DFT results

* Rb2Mo2OBr6 (I4/mmm): r2SCAN+U+rVV10 calculated band gap 1.1 eV
* GdRbTeS (Pmmn): HSE highest magnetic moment on any atom 7.00 μ_B, saturation magnetization 0.00 T, lowest energy among non-FM spin configurations, referenced to FM -1 meV per magnetic atom
* Si5H8Cl4 (I-4): r2SCAN+D4 calculated minimum direct energy gap 4.08 eV
* lanthanum yttrium sulfide (Pnma): HSE calculated minimum direct energy gap 1.60 eV [experimental value: LaYS3 (P21/m): band gap 2.0 eV (at an unstated temperature)]
* potassium germanium trichloride (P213): HSE calculated band gap 4.7 eV
* K3ReO5 (R-3): r²SCAN formation energy per atom -1.7 eV/atom
* Fe4Mn9Si3 (P-43m): r²SCAN ρ 7.05 g/cm^3, atomisation energy per atom 3.98 eV/atom, DOS at the Fermi level 0.43 per eV per atom
* Ba2MnNbO6 (I4/mmm): r2SCAN+U highest magnetic moment on any atom 3.34 μ_B, saturation magnetization 0.00 T, lowest energy among non-FM spin configurations, referenced to FM -9 meV per magnetic atom